Simulation summary

Compound, Symmetry, Case, measured, Method, Remark, Result
TiSi3O8, Immm, "N substitutional on O (N_{O}) (site 2 of 3), 1/24 substitution", -, PBEsol+U, -, cell spin magnetic moment 1 μB; maximum local spin moment 0.525 μB
Na2GeO3, Cm, "Sb substituting for Ge, 1 in 6", -, r²SCAN, -, cell spin magnetic moment 1 μB; maximum local spin moment 0.193 μB
ilmenite-type ZnSnO3, R-3, "(0001) surface, 9.5 Å film", -, PBE+D3, -, ionization potential 6.88 eV
PbZnS2, R3m, "(11-20) surface, 7.8 Å film", -, r²SCAN, -, surface formation energy 0.31 J/m²
Sb3GaSeS3Te2, Cm, "sheet, 1 layer", -, PBEsol+D3(BJ), -, orientationally averaged effective hole mass (harmonic average) 0.732 m_e
InFe3O6, R3, "neutral Fe vacancy (V_{Fe}) (site 1 of 3), simulation box of 40 atoms", -, GGA-PBEsol, -, density of electronic states g(E) within roughly 0.4 eV on either side of the Fermi level 0.665 states/eV per atom; spin polarisation of the electronic states near the Fermi level -59.57 %; cell spin magnetic moment 26.05 μB; maximum local spin moment 3.447 μB
Sb2S3, P-3m1, "free-standing 2D crystal, 1-layer-thick film", "bulk Sb2S3 (orthorhombic stibnite, Pnma): band gap = 1.7 eV (single crystal, optical absorption)", PBE+D3(BJ), -, calculated band gap 0.76 eV
AlBSb2, R3m, "(11-20) surface, 4.0 Å film", -, WC, doubtful: it includes the strain energy of another functional's geometry, surface formation energy 0.47 J/m²
PtSi, -, "slab model of the (010) surface, thickness ≈ 7 Å, Co substituted for the outermost Pt", -, GGA-PBE, -, density of electronic states g(E) within roughly 0.2 eV on either side of the Fermi level 0.604 states/eV per atom; spin polarisation of the electronic states near the Fermi level -20.14 %; maximum local spin moment 0.190 μB
Lu2IrAgBi2, R3m, "neutral Lu-on-Ir antisite defect (Lu_{Ir}), simulation box of 24 atoms", -, GGA-PBE, -, mean outward relaxation of the nearest neighbours around the defect 0.181 Å; largest displacement magnitude among host-lattice atoms 0.350 Å
LiZrSiP(100) slab, P4/nmm, 7.1 Å thick layer, -, PET-OMat-S (machine-learned potential), -, surface formation energy 1.71 J/m²
LiPd2Cu(110) slab, Fm-3m, 4.2 Å thick layer, -, r²SCAN, doubtful, density of electronic states g(E) within roughly 0.2 eV on either side of the Fermi level 0.525 states/eV per atom
Pb3Zr2TiO9, Cm, -, -, r²SCAN, doubtful: it includes the strain energy of another functional's geometry, ΔHf -2.64 eV per atom
wolframite-type MgWO4, -, -, "a = 4.688 Å (single crystal, 293 K, single-crystal X-ray diffraction, on the paper's own axes), density = 6841 kg/m³", GGA-PBE, -, unit cell dimension a 4.733 Å; cell length b 5.752 Å; unit-cell parameter c 4.981 Å; mass per unit volume 6.666 g/cm3; ⟨dNN⟩ 1.894 Å; lattice angle β of the conventional cell 90.67 °
TiSnTe2Se2, -, free-standing 2D crystal, -, GGA-PBE, doubtful: the cell's symmetry or starting geometry may have kept it from a lower structure, unit cell dimension a 3.742 Å; cell length b 6.951 Å; ⟨dNN⟩ 2.674 Å; geometric thickness (center to center of the outermost atoms) 3.391 Å; mean nearest-neighbour (NN) distance of tellurium for a coordination number of 2 2.890 Å
HgP4(010) slab, P21/c, 13.0 Å thick layer, -, PET-OMAD-S (machine-learned potential), -, surface formation energy 0.61 J/m²
fluorite-type MgF2, -, -, MgF2 (P42/mnm): volume = 10.88 Å³/atom (diffraction), vdW-DF-cx, -, atomic volume 10.4 Å3/atom
Ga2AlBN2P2, Pm, -, -, r²SCAN, -, bulk modulus 141 GPa
InAl2P2As, P3m1, "O substituting for P (next to 1 Al and 3 In), 1 in 8", -, PBE+D3(BJ), "doubtful: the moment doesn't fit the electron count, so bands are partly filled on this k-mesh", cell spin magnetic moment 0.555 μB; maximum local spin moment 0.094 μB
Sn3GeSi4C8, R3m, -, -, GGA-PBEsol, -, CBM effective mass 0.32 m_e
LiScS2, R-3m, "(11-20) surface, 5.5 Å film", -, optB88-vdW, -, electron affinity (EA) 3.93 eV
AlN(001) slab, Fm-3m, 10.1 Å thick layer, "AlN (wurtzite, P63mc): electron affinity = 1.9 eV (298 K)", GGA-PBE, -, electron affinity (EA) 1.15 eV
B20 FeSi, -, "neutral Si-on-Fe antisite defect (Si_{Fe}), 32-site supercell, μ_Fe at the Fe-rich limit", -, GGA-PBE, doubtful: it includes the strain energy of another functional's geometry, E_f 2.80 eV
CdPdO2, Pmna, -, -, GGA-PBEsol, -, ΔHf -0.81 eV per atom